Simulation summary

According to DFT-PBEsol, monoclinic ordered CuCl0.25I0.75 in No. 8 (+5.4% shear strain between [001] and [010]) has a calculated Eg (direct) of 0.727 eV. At the DFT (LDA) level, tetragonal ordered CoGa0.5Al0.5 in No. 123 (+1% uniaxial strain along [110]) shows an electronic DOS in a window of about ±0.2 eV centered on the Fermi energy of 0.527 states/eV per atom and a Fermi velocity averaged over the Fermi surface of 2.575 10⁵ m/s. At the DFT-PBE level, orthorhombic Zr-V-Re compound ZrVRe in No. 74 (remark: doubtful: it includes the strain energy of another functional's geometry) shows a ΔEf of -0.36 eV/atom. According to DFT-r2SCAN, trigonal SnPb2SeTe2 in No. 164 (+2.4% uniaxial strain along [11-20]) has a unit cell dimension a of 4.510 Å, a lattice constant c of 10.91 Å, a theoretical density of 7.387 g cm⁻³, an average nearest-neighbour interatomic distance of 3.140 Å, a minimum distance from Pb to its nearest neighbors of 3.100 Å and a maximum first-shell bond length around lead of 3.267 Å. At the vdW-DF-C09 level, cubic Ni-Hf compound NiHf2 in No. 225 (remark: without LO-TO splitting) shows an ω_max(Γ) of 190 cm⁻¹. According to DFT-PBEsol, BaSrTa2O6 in P4/mmm has a volume per atom of 13.2 A^3/atom. According to GFN1-xTB (tight binding), PbSi7 in R3m has a volume per atom of 24.1 A^3/atom. At the DFT-PBE level, tetragonal lead titanium tantalum oxide Pb2TiTaO6 in No. 123 (-0.8% uniaxial strain along [110]) (remark: doubtful) shows a magnetization M of 0.06 μB/atom. At the DFT-PBE level, rhombohedral ordered CdS0.8Te0.2 in No. 160 shows a ΔEf of -0.58 eV/atom. At the AM05 level, In2ScAlN4 in Cm shows a volume per atom of 13.8 A^3/atom. Experimentally, WTe2 (Pmn21) has a Debye temperature of 134 K (from the heat capacity). According to rVV10, WTe2 in Pa-3 has a transverse wave speed cT in a polycrystalline solid of 2.152 km/s and a Debye temperature from elastic constants of 242.1 K. According to vdW-DF-cx, GeSi3C6 in R3m (at 4 GPa) has an electronic DOS in a window of about ±0.2 eV centered on the Fermi energy of 0.203 states/eV per atom. According to TPSS, tetragonal lithium indium oxide LiInO2 in No. 123 (started as P4/mmm) (remark: doubtful: it includes the strain energy of another functional's geometry) has a ΔEf of -1.43 eV/atom. According to PET-OMat-S+D3(BJ) (machine-learned potential), monoclinic GeHf2N4 in No. 6 has a ΔEf of -1.09 eV/atom. According to DFT-PBEsol, hexagonal tungsten germanide W5Ge3 in No. 193 has an electronic DOS in a window of about ±0.4 eV centered on the Fermi energy of 0.692 states/eV per atom, a G_VRH of 86.29 GPa, a VRH-averaged elastic modulus E of 232.5 GPa, an elastic stiffness c11 of 392.8 GPa, an elastic stiffness c12 of 224.2 GPa and an elastic stiffness c13 of 157.2 GPa. At the DFT-PBEsol level, orthorhombic nickel copper silicide NiCuSi2 in No. 31 shows a theoretical density of 5.886 g cm⁻³, an average nearest-neighbour interatomic distance of 2.312 Å, a unit cell dimension a of 3.470 Å, a unit cell dimension b of 5.084 Å, a lattice constant c of 5.706 Å and an average Ni-site bond length (10 nearest neighbors) of 2.507 Å. According to rigid-ion Morse (force field), ZrTiO4 in I-4m2 (+2% biaxial strain in the (001) plane) has a volume per atom of 13.2 A^3/atom. According to DFT (LDA), trigonal lanthanum neodymium oxide LaNdO3 in No. 156 (+1.6% biaxial strain in the (0001) plane) has a maximum local spin moment of 2.808 μB, an elastic strain energy of 5.569 meV atom⁻¹ and a mean in-plane normal stress in the tension-positive convention of 3.811 GPa. When HgTe (F-43m) is measured, the shear modulus is 14.6 GPa (290 K, Hill average from single-crystal stiffnesses) and the Young's modulus is 39.4 GPa (290 K, Hill average from single-crystal stiffnesses). According to r²SCAN+D3(BJ), rock-salt HgTe has an electronic DOS in a window of about ±0.2 eV centered on the Fermi energy of 0.540 states/eV per atom, a Fermi velocity averaged over the Fermi surface of 8.069 10⁵ m/s, a G_VRH of 20.37 GPa, a VRH-averaged elastic modulus E of 54.60 GPa, an elastic stiffness c11 of 92.49 GPa and an elastic stiffness c12 of 39.16 GPa. At the PBE+D3(BJ) level, 1T-TaSe2 in P-3m1 (remark: without LO-TO splitting) shows an ω_max(Γ) of 269 cm⁻¹. At the DFT-PBEsol level, rhombohedral ordered InP0.4As0.6 in No. 160 (-1.5% biaxial strain in the (11-20) plane) shows a strain perpendicular to the (11-20) plane of 1.149 %. At the DFT-r2SCAN level, orthorhombic yttrium aluminum antimonide YAl3Sb4 in No. 25 shows a ΔEf of -0.15 eV/atom. At the vdW-DF-C09 level, Al5GaAs6 in P31m (remark: doubtful: it includes the strain energy of another functional's geometry) shows a ΔEf of -0.44 eV/atom. At the DFT-PBEsol level, LaIr3 in R-3m (at 8 GPa) shows a volume per atom of 17.5 A^3/atom.